rev-vdW-DF2 run on rhombohedral Mo2AlC [R3m], Ta replacing Mo (site 2 of 2), 1-in-14 replacement finished: average DOS within approximately ±0.4 eV of the Fermi level = 0.581 states/eV per atom
PBEsol run on Pt, Mg at a substitutional site, 1-in-27 replacement finished: average DOS within approximately ±0.4 eV of the Fermi level = 1.328 states/eV per atom
HSE06 run on monoclinic Sr2SO5 [C2] finished: computed VBM–CBM gap = 3.23 eV
HSE06 run on Cu2HgO4 [I41/a], Ga substituting for Hg, 1 in 4 finished: computed largest energy gap near the Fermi level = 1.371 eV, computed energy of the lowest unoccupied state relative to the highest occupied state = 0.000 eV
PBEsol run on trigonal Nb2C (10-10) [P-3m1], 8.1-Å-thick slab finished: work function φ = 3.38 eV
HSE06+D3(BJ) run on monoclinic Sn2Pt2S5Se3 [Pm], neutral Sn vacancy defect (next to 5 S and 1 Se), 24-atom cell, μ_i = μ_i(pure element) (remark: doubtful: it includes the strain energy of another functional's geometry) finished: E_f = 6.47 eV
PET-MAD-S 1.6 (machine-learned potential) run on trigonal ZrB2 [P-3m1], Sc replacing Zr, 1-in-18 replacement finished: substitutional energy = 0.31 eV
PBEsol run on trigonal Pt2In3 [P-3m1], Cd replacing In (11-fold site), 1-in-18 replacement finished: average DOS within approximately ±0.4 eV of the Fermi level = 0.248 states/eV per atom
r²SCAN-L run on monoclinic Nb2CSe2 [C2/m] finished: computed VBM–CBM gap = 0.00 eV
BEEF-vdW run on cubic Fe3Ga [Pm-3n], Cd replacing Ga, 1-in-8 replacement finished: average DOS within approximately ±0.4 eV of the Fermi level = 0.679 states/eV per atom, spin polarization P close to the Fermi level = -22.86 %, net spin magnetisation per cell = 52.46 μ_B, maximum site-projected spin moment = 2.284 μ_B
LDA run on TiCoNi2Al2, (010) surface slab, ~12 Å thick, indexed on the ordered crystal's axes, outermost Al replaced by Ge finished: work function φ = 5.00 eV
MACE-MPA-0 (machine-learned potential) run on cubic SrRhAs [P213] finished: speed of sound (longitudinal, polycrystalline) = 3.759 km s⁻¹, S-wave velocity of the polycrystalline material = 1.279 km s⁻¹, θ_D from elastic constants = 150.9 K
r²SCAN run on tetragonal MgPb2HgSe4 [I-42m] finished: atomic volume = 33.5 Å³/atom
PBEsol run on tetragonal Zr4FeNi [I422] finished: average DOS within approximately ±0.4 eV of the Fermi level = 1.212 states/eV per atom
r²SCAN run on monoclinic In2Al2AsSb3 [Pm], neutral As-on-Al antisite (next to 1 As and 3 Sb), 32-atom simulation cell finished: mean outward NN displacement Δr around the defect = 0.123 Å, maximum displacement of a host atom from its unrelaxed position = 0.234 Å
r²SCAN run on tetragonal TiAu2Sn [P4/mmm], neutral Ti-on-Au antisite, 32-atom simulation cell finished: mean outward NN displacement Δr around the defect = -0.023 Å, maximum displacement of a host atom from its unrelaxed position = 0.070 Å
optB88-vdW run on MgLa3AlS7 [P63], Cl substituting for S (site 3 of 3), 1 in 14 (remark: doubtful: it includes the strain energy of another functional's geometry) finished: substitutional energy = 0.67 eV
PBEsol run on hexagonal MoN [P63/mmc], Zn replacing Mo (site 1 of 2), 6.25% Zn-doped finished: average DOS within approximately ±0.4 eV of the Fermi level = 0.368 states/eV per atom
HSE06 run on Ga4NPAs2 [P-4m2], neutral N-on-P antisite, 32-atom cell, from the pure elements finished: E_f = 1.30 eV
HSE12 run on tetragonal Nb4N5 [I4/m], P replacing N (4-fold site), 5% P-doped finished: average DOS within approximately ±0.4 eV of the Fermi level = 0.163 states/eV per atom
PBEsol run on wurtzite BP (10-10), 16.5-Å-thick slab finished: ionization energy = 4.88 eV
PBEsol run on cubic VWCr2 [Fm-3m] finished: computed VBM–CBM gap = 0.00 eV
PBEsol+DMFT run on orthorhombic W4Mn3Cr5Ge2Si2 [Fmm2] finished: highest long-lived on-site d-electron moment in the paramagnetic (PM) phase = 1.385 μ_B, largest instantaneous d-shell magnetic moment = 2.350 μ_B, effective mass enhancement = 2.109
rev-vdW-DF2 run on Nb4Rh [R-3m], (10-11) surface, 11.4 Å film finished: work function φ = 3.89 eV
MS-PBEl run on tetragonal ZrTiNb2Ni4Si8 [I4mm] (remark: doubtful: it includes the strain energy of another functional's geometry) finished: mixing energy relative to TiNbNi2Si4 and ZrNbNi2Si4 in the P4mm structure = 12.68 meV/atom
r²SCAN run on tetragonal Zr8Si [I4/mmm] finished: unit-cell edge length a = 9.586 Å, length of lattice vector c = 4.258 Å, ρ = 6.433 g/cm3, average nearest-neighbour interatomic distance = 3.045 Å, shortest nearest-neighbor distance = 3.017 Å
PET-MAD-S 1.6 (machine-learned potential) run on tetragonal Ba2InO4 (0 0 1) [I4/mmm], 6.6-Å-thick slab finished: E_surf = 0.60 J m⁻²
r²SCAN+D3(BJ) run on orthorhombic AgC4N3 [Ima2] finished: unit-cell edge length a = 7.853 Å, cell length b = 9.578 Å, length of lattice vector c = 6.375 Å, ρ = 2.742 g/cm3, average nearest-neighbour interatomic distance = 1.310 Å, mean interlayer distance = 4.789 Å [experimental value: a = 8.008, b = 10.072, c = 6.228 Å (single crystal, 250 K, single-crystal X-ray diffraction, on the paper's own axes)]
r²SCAN run on hexagonal Li2Sb [P-62c] finished: unit-cell edge length a = 7.911 Å, length of lattice vector c = 6.624 Å [experimental value: a = 7.946, c = 6.527 Å (Mg2Ga type, X-ray diffraction)]
MACE-MPA-0 (machine-learned potential) run on orthorhombic ordered Sn0.3Ge0.7 [Imm2], neutral Sn vacancy defect (site 3 of 3), Sn-rich case, periodic cell with 30 atoms finished: E_f = 1.52 eV
HSE06 run on B20 NiSi [P213], Zn replacing Si, 1-in-16 replacement (remark: doubtful: the average over energy may be far from the value at the Fermi level itself, and can even change the other way) finished: average DOS within approximately ±0.4 eV of the Fermi level = 0.219 states/eV per atom
r²SCAN+D3(BJ) run on beta-InSe [P63/mmc], neutral Se vacancy defect, 32-atom simulation cell finished: mean outward NN displacement Δr around the defect = -0.249 Å, maximum displacement of a host atom from its unrelaxed position = 0.253 Å